Simulation summary

Crystal  Space group  System  Theory  Remark  Result  lab value
lanthanum gallium oxide (LaGaO3)  No. 74  -  PBE  -  volume 12.1 Å3/atom  LaGaO3 (Pnma): volume 11.78 Å³/atom (diffraction)
ordered AlSb0.75As0.25  No. 215  -  SevenNet-0 (machine-learned potential)  -  compression modulus 53 GPa  -
Cu7Zn  No. 10  +0.8% (001) biaxial strain  SevenNet-0 (machine-learned potential)  -  volume 12.2 Å3/atom  -
4H-zinc monosulfide  -  +1.6% (0001) biaxial strain, out-of-plane dimension fixed  PBEsol  without LO-TO splitting  top zone-centre optical mode 326 cm-1  unstrained ZnS (F-43m): highest zone-centre phonon 278 cm⁻¹ (at 16 K, by Raman scattering)
mercury(II) telluride (HgTe)  No. 154  -2% (0001) biaxial strain  PBEsol  -  lowest optical-branch frequency at the BZ center (negative for an imaginary mode) 35.60 cm-1  -
CuZn5O6  No. 156  -  PBE  -  heat of formation -1.25 eV/atom  -
Pd3Ga2AlI2  I-4m2  -  PBE+D3(BJ)  -  volume 20.3 Å3/atom  -
Ta4AlTe4Se4  F-43m  -  PBEsol  -  volume 24.6 Å3/atom  -